First-principles data

With hybrid DFT (HSE06), we obtain for orthorhombic gallium sesquioxide (Pbcn, no. 60) a computed smallest valence-to-conduction band gap at the same k-point of 4.487 eV. In experiments on Ga2O3 (β, C2/m), the smallest direct gap is 4.9 eV (ARPES).

With hybrid DFT (HSE06), we obtain for orthorhombic AgAl (Pnma, no. 62) an atomic volume of 17 Å³/atom. Experiment gives AgAl (R-3m) a volume of 17.18 Å³/atom (diffraction).